Simulation summary

AlInAsSb [No. 160], (0001) biaxial strain, ε = -1.2% by PET-OMAD-S (machine-learned potential) → energy relative to the unstrained cell 2.834 meV/atom, mean in-plane stress, positive in tension -1.360 GPa
C15 Pt₂Na, at 2.5 GPa by PW91 → volume 18 Å³/atom; vs experimental value: Pt2Na (Fd-3m) at ambient pressure: volume 17.45 Å³/atom (diffraction)
Fe₄Li₃SbO₈ [No. 12] by PBE+U → calculated gap between filled and empty bands at the mesh's k-points, which can be wider than the band gap (0 if under 0.1 eV) 1.97 eV
TiW [Cmmm], -3% uniaxial strain along [010] by DFT-PBEsol → volume 16 Å³/atom
hexagonal delafossite CuScO₂, (101̄0) biaxial strain, ε_∥ = +2.4%, ε_⊥ = 0 by DFT-PBEsol → energy relative to the unstrained cell 17.51 meV/atom, mean in-plane stress, positive in tension 8.817 GPa
BiAlS3 [R3c] by MACE-MPA-0 (machine-learned potential) → formation energy -0.6 eV/atom
Al₄Ru [No. 12], at 10 GPa by DFT (LDA) → calculated band gap 0.0 eV
hexagonal FeLuO₃ [No. 185], [0001] axis strained uniaxially by -1.6% by DFT-PBE → lattice constant a 6.083 Å, lattice constant c 11.21 Å, density 7.731 g/cm³, mean distance to the nearest neighbour 1.979 Å, shortest distance from Lu to its first shell of neighbours 2.221 Å, longest distance from Lu to its first shell of neighbours 2.333 Å; vs experimental value: unstrained FeLuO3 (P63cm): a = 5.965, c = 11.702 Å; unstrained FeLuO3 (Pnma): density 8.46 g/cm³ (single crystal, X-ray density, X-ray diffraction)